DFT results

According to PBE0, the (010) surface of Nb2AsP (space group Pc) (4.8 Å film) has an electron work function of 4.7 eV.
At the DFT (PBEsol) level, YLu₂ScO₆ (space group R3) shows a me* of 0.51 m0.
At the DFT (PBE) level, rutile VO2 (space group P42/mnm) shows a DOS within ~0.2 eV of EF of 0.500 states/eV per atom, an electron spin polarization in an energy window around EF of 99.60 % and a maximum spin magnetic moment on a single atom of 0.852 μB.
According to MACE-MPA-0 (machine-learned potential), Sr₂RuNbO₆ (space group I4/m) has a cell volume per atom of 13 A^3/atom.
According to DFT-LDA, Ni₂GeSi (110) (space group Pmm2) (4.5 Å slab) (remark: doubtful: it includes the strain energy of another functional's geometry) has a surface energy of 1.2 J/m2.
When SrI2 (Pnma) is measured, the volume is 42.38 Å³/atom (diffraction). According to PET-OMAD-S (machine-learned potential), SrI₂ (strontium diiodide) (space group Pnma) has a cell volume per atom of 41 A^3/atom.
At the DFT (r2SCAN) level, Mn substituting for B in GaBNP (space group Pmn2₁) (1/8 substitution) shows an a of 3.232 Å, a unit-cell parameter b of 5.624 Å, a unit cell dimension c of 5.332 Å, an average distance from the dopant atom to the nearest neighboring atom of 1.910 Å and a ΔV/V (per-atom volumes) of 3.525 %.
According to PET-OMat-S (machine-learned potential), Zn substituting for Ag (site 2 of 3) in NaAgCl₂ (space group P3m1) (1/9 substitution) has a substitution energy of 0.2 eV.